{"formula": "V3B4", "sg": "Immm, no. 71", "xc": "r2SCAN", "volume [Å³/atom]": 8.4, "experiment": "volume = 8.62 Å³/atom (295 K, diffraction)"}